First-principles data

We ran WC on delafossite AgAlO2 [R-3m] and found that its calculated largest spacing between adjacent energy levels near the Fermi level is 1.446 eV and its calculated occupied-unoccupied gap is 1.446 eV. In the lab, AgAlO2 (R-3m) shows a band gap of 3.2 eV (3-layer polytype, powder, diffuse reflectance).

We ran HSE06 on As at the Se position (AsSe) (next to 6 Pb) in Pb<sub>3</sub>Sn<sub>2</sub>S<sub>3</sub>Se<sub>2</sub> [Cm] (on 1 of 6 sublattice sites) (remark: doubtful: the cells may differ in a second way, such as a distortion that only some of them made, so their differences needn't come from the stated change) and found that its calculated largest spacing between adjacent energy levels near the Fermi level is 0.474 eV and its calculated occupied-unoccupied gap is 0.000 eV.

When neutral Cd on the Zn site (CdZn) in CdZn<sub>3</sub>S<sub>3</sub>Te [R3m] (supercell of 32 atoms) is calculated with PBEsol, the calculated largest spacing between adjacent energy levels near the Fermi level is 0.928 eV and the calculated occupied-unoccupied gap is 0.928 eV.

When InAl6Sb7 [R3m] is calculated with RS-DDH, the calculated largest spacing between adjacent energy levels near the Fermi level is 1.359 eV and the calculated occupied-unoccupied gap is 1.359 eV.

We ran PBEsol on K<sub>3</sub>InP<sub>2</sub> [C2/c] and found that its calculated largest spacing between adjacent energy levels near the Fermi level is 0.831 eV and its calculated occupied-unoccupied gap is 0.831 eV.

We ran evGW0@r2SCAN on K<sub>2</sub>MnCl<sub>4</sub>Br<sub>2</sub> [I4/mmm] and found that its calculated largest spacing between adjacent energy levels near the Fermi level is 3.129 eV and its calculated occupied-unoccupied gap is 3.129 eV.

When P at the S position (PS) (site 4 of 5) in Zr<sub>2</sub>Sn<sub>2</sub>S<sub>5</sub>Se<sub>3</sub> [P3m1] (on 1 of 20 sublattice sites) is calculated with HSE06+D3(BJ), the calculated largest spacing between adjacent energy levels near the Fermi level is 0.489 eV, the calculated occupied-unoccupied gap is 0.377 eV, the net magnetic moment of the simulation cell (spin only) is 1 μB and the largest local spin magnetic moment μ<sub>spin</sub> is 0.426 μB.

When neutral Sb on the Al site (SbAl) (next to 4 Sb) in Ga<sub>2</sub>Al<sub>4</sub>AsSb<sub>5</sub> [C2] (supercell of 36 atoms) is calculated with r2SCAN+D3(BJ)-ATM, the calculated largest spacing between adjacent energy levels near the Fermi level is 0.295 eV and the calculated occupied-unoccupied gap is 0.000 eV.

We ran DSH on Hg substituting for Zn in ZnCN2 [I-42d] (1 in 12) and found that its calculated largest spacing between adjacent energy levels near the Fermi level is 5.515 eV and its calculated occupied-unoccupied gap is 5.515 eV. Experiment gives undoped ZnCN2 (I-42d) a band gap of 4.32 eV (indirect gap).

We ran HSE06 on hexagonal YGaO3 [P63cm] and found that its calculated largest spacing between adjacent energy levels near the Fermi level is 4.755 eV and its calculated occupied-unoccupied gap is 4.755 eV.

We ran DD-PBE0 on cubic La<sub>2</sub>O<sub>3</sub> and found that its calculated largest spacing between adjacent energy levels near the Fermi level is 5.528 eV and its calculated occupied-unoccupied gap is 5.528 eV. Experimentally, La2O3 (C-form, Ia-3) has an optical gap of 5.6 eV (film, onset of strong absorption, UV absorption edge).

We ran HSE06 on Y at the Hf position (YHf) in a sheet of HfTeSe<sub>4</sub> (25% Y doping) and found that its calculated largest spacing between adjacent energy levels near the Fermi level is 1.516 eV and its calculated occupied-unoccupied gap is 0.000 eV.

When Ce at the Gd position (CeGd) in hexagonal Gd<sub>2</sub>O<sub>3</sub> (on 1 of 12 sublattice sites) is calculated with B3LYP, the calculated largest spacing between adjacent energy levels near the Fermi level is 2.962 eV, the calculated occupied-unoccupied gap is 2.721 eV, the net magnetic moment of the simulation cell (spin only) is 78 μB and the largest local spin magnetic moment μ<sub>spin</sub> is 6.839 μB. In experiments on undoped Gd2O3 (Ia-3), the band gap is 5.2 eV.

We ran LAK on a neutral S vacancy (VS) (next to 1 Bi and 2 Sb) in a sheet of Bi<sub>2</sub>Sb<sub>2</sub>S<sub>3</sub>Te<sub>3</sub> (supercell of 20 atoms) and found that its calculated largest spacing between adjacent energy levels near the Fermi level is 0.435 eV and its calculated occupied-unoccupied gap is 0.430 eV.

When Na at the Rb position (NaRb) (site 2 of 2) in Rb<sub>2</sub>ThSnS<sub>4</sub> [P2/m] (on 1 of 8 sublattice sites) is calculated with HSE06, the calculated largest spacing between adjacent energy levels near the Fermi level is 2.029 eV and the calculated occupied-unoccupied gap is 2.029 eV.

When a sheet of InSbSe3 is calculated with r2SCAN, the calculated largest spacing between adjacent energy levels near the Fermi level is 0.677 eV and the calculated occupied-unoccupied gap is 0.677 eV.